Computed values

LDA run on tantalum mononitride (TaN) (P63/mmc) finished: D(E) averaged from about 0.2 eV below to about 0.2 eV above EF = 0.171 states/eV per atom, average vF = 4.416 10⁵ m/s
CHGNet 0.3.0 (machine-learned potential) run on NiGa2SnO6 (P-6m2) (remark: without LO-TO splitting) finished: highest-frequency Γ mode without LO–TO splitting = 699 cm^-1
SevenNet-l3i5 (machine-learned potential) run on LaScAl2O6 (P4/mmm) finished: cell volume per atom = 10 A^3/atom
TPSS run on sodium lanthanum titanate (NaLaTi2O6) (P4/mmm) (remark: doubtful) finished: orientationally averaged effective hole mass (harmonic average) = 1.225 mₑ
RPBE run on copper gallium telluride (CuGaTe2) (R3m), on the lattice of CuAlTe2 finished: D(E) averaged from about 0.2 eV below to about 0.2 eV above EF = 0.174 states/eV per atom, average vF = 4.122 10⁵ m/s
rev-vdW-DF2 run on V2WMoTe8 (P3m1), +0.5% biaxial strain in the (0001) plane finished: magnetization M = 0.1 μB per atom
PBE run on RuCu (P-6m2) finished: cell volume per atom = 13 A^3/atom
GW (G₀W₀@PBEsol) run on thallium bismuth sulfide (TlBiS2) (R-3m) finished: calculated band gap = 0.8 eV; vs observed: band gap 0.4 eV
r²SCAN run on L12 Fe3Pt, at 3 GPa finished: magnetization M = 2.4 μB per atom; vs observed: Fe0.75Pt0.25 (Pm-3m) at ambient pressure: saturation moment per atom 2.15 μB
PET-OMAD-S (machine-learned potential) run on NbV4Si3 (I4/mcm), +1.2% biaxial strain in the (001) plane finished: cell volume per atom = 14 A^3/atom
PBE+U+D3(BJ)-ATM run on Ce3HfO8 (P4/mmm) finished: calculated band gap = 2.2 eV
PBEsol run on CaAu2O4 (I41/a) (remark: doubtful) finished: orientationally averaged effective hole mass (harmonic average) = 1.897 mₑ
AM05 run on vanadium dioxide (VO2) (Fm-3m) finished: magnetization M = 0.3 μB per atom
PET-OMAD-S (machine-learned potential) run on HfSc3N4 (Pm-3m) finished: enthalpy of formation = -2.1 eV atom⁻¹
PBE run on Ir2RuPtSi8 (Pmm2) finished: theoretical density = 7.992 g/cm³, ⟨dNN⟩ = 2.454 angstrom, length of lattice vector a = 3.994 angstrom, b = 5.787 angstrom, c lattice constant = 8.139 angstrom, average distance from the Ir site to its 8 nearest neighbors = 2.478 angstrom
PET-OMAD-S (machine-learned potential) run on Si3Ge2Sn (Imm2), +2.4% biaxial strain in the (001) plane finished: cell volume per atom = 23 A^3/atom